Computed values

Compound	Space group	System	observed	Method	Remark	Result
RuNiGe4	R-3m	+2% biaxial strain in the (11-20) plane	-	DFT (PBE)	-	density of states within about 0.2 eV of the Fermi level 0.485 states/eV per atom; energy relative to the unstrained cell 4.548 meV/atom; mean in-plane stress, positive in tension 2.039 GPa
Nb1 O4 Ti1	I4̄m2, No. 119	uniaxial strain ∥ [110]: -0.8%	-	DFT (r2SCAN)	-	calculated band gap 0.00 eV
Al3 As2 P3 Sb1 Tl3	P31m, No. 157	under an applied pressure of 2 GPa	-	DFT (LDA)	doubtful: the gap is so narrow that the bands may be crossed or inverted	calculated smallest direct gap 0.094 eV
cubic PbVO₃	-	opposite spins on successive (110) layers	-	DFT (PBE)	doubtful	energy relative to the ferromagnetic start 0.36 meV per V atom
K₄SnO₄ (potassium orthostannate)	P4̄3m, No. 215	-	-	DFT (PBEsol)	without LO-TO splitting	highest zone-center phonon 592 cm-1
Cd2 S1 Se1	P3m1, No. 156	-	-	PBE+SOC	without LO-TO splitting	highest zone-center phonon 246 cm-1
N4 P1 Sc5	R3̄m, No. 166	+3% (112̄0) biaxial strain	-	DFT (PBE)	-	lattice constant c 43.05 Å; density 3.922 g/cm³; mean distance to the nearest neighbour 2.276 Å; shortest distance from P to its first shell of neighbours 2.712 Å; longest distance from P to its first shell of neighbours 2.725 Å; strain normal to the (11-20) plane -1.917 %
Na2Zn2SiSe	P4mm	+1.5% biaxial strain in the (001) plane	-	PET-OMAD-S (machine-learned potential)	-	volume 20.8 Å³/atom
Ge1 O4 Si1	P2₁/c, No. 14	+2.25% (001) biaxial strain	-	HSE06@PBE	-	calculated smallest direct gap 4.753 eV
F3 K1 Li2	Immm, No. 71	under an applied pressure of 4.5 GPa	-	PBE+D3(BJ)	-	calculated smallest direct gap 7.246 eV
Au2 Hg1 Si1	P6̄m2, No. 187	under an applied pressure of 0.5 GPa	-	DFT (LDA)	-	volume 18.9 Å³/atom
Hf1 S1 Se1	-	two-dimensional (2D) nanosheet, uniaxially strained by +1.6% along a shortest lattice vector, transverse dimensions unchanged	-	SevenNet-0 (machine-learned potential)	-	lowest optical phonon at the zone centre (negative if imaginary) 51.31 cm⁻¹
In1 Li1 Na2 P2	P4̄m2, No. 115	-	-	MS2	-	electron effective mass 0.12 m_e
cubic perovskite caesium calcium bromide	-	-	-	DFT (r2SCAN)	-	electron effective mass 0.35 m_e
Ni2 Si3 Ta1 Ti2	Pm, No. 6	with the lattice vectors of HfTi₂Ni₂Si₃	-	LAK	-	density of states within about 0.2 eV of the Fermi level 0.812 states/eV per atom
CdS	P63mc	+1% biaxial strain in the (10-10) plane	unstrained CdS (phase not stated): hole mass = 0.8 m_e (weighted average)	DFT (LDA)	-	hole mass (harmonic mean over directions) 0.255 m_e; energy relative to the unstrained cell 1.293 meV/atom; mean in-plane stress, positive in tension 0.849 GPa
Al1 In1 P2	P3m1, No. 156	uniaxial strain ∥ [11̄00]: +3%	-	SevenNet-l3i5 (machine-learned potential)	-	volume 23.9 Å³/atom
Hf1 O6 Pb2 Ti1	Fm3̄m, No. 225	+2% (001) biaxial strain	-	MACE-MPA-0 (machine-learned potential)	-	energy relative to the unstrained cell 10.15 meV/atom; mean in-plane stress, positive in tension 5.861 GPa
Ga4 N1 Sb3	P4̄3m, No. 215	-	-	PET-OMat-S (machine-learned potential)	without LO-TO splitting	highest zone-center phonon 402 cm-1
Cr2 K3 Li1 O8	P3̄m1, No. 164	-	-	SevenNet-0 (machine-learned potential)	-	elastic constant C44 8.96 GPa; Poisson's ratio (Hill average) 0.375; longitudinal speed of sound in a polycrystal 4.037 km/s; transverse speed of sound in a polycrystal 1.807 km/s; elastic Debye temperature 242.4 K
ScNbSe2Te2	P-6m2	on the lattice of YNbSe2Te2	-	rev-vdW-DF2	-	density of states within about 0.2 eV of the Fermi level 0.983 states/eV per atom
WP₂ (tungsten diphosphide)	C2/m, No. 12	+3% strain along [010], no Poisson relaxation	-	DFT (PBE)	-	density of states within about 0.2 eV of the Fermi level 0.321 states/eV per atom
As1 Ga1 In3 Sb3	Pmm2, No. 25	-	-	PET-OMAD-S (machine-learned potential)	-	bulk modulus 44 GPa
W	Im-3m	-	volume = 15.85 Å³/atom (298 K, diffraction)	SevenNet-0 (machine-learned potential)	-	volume 16.2 Å³/atom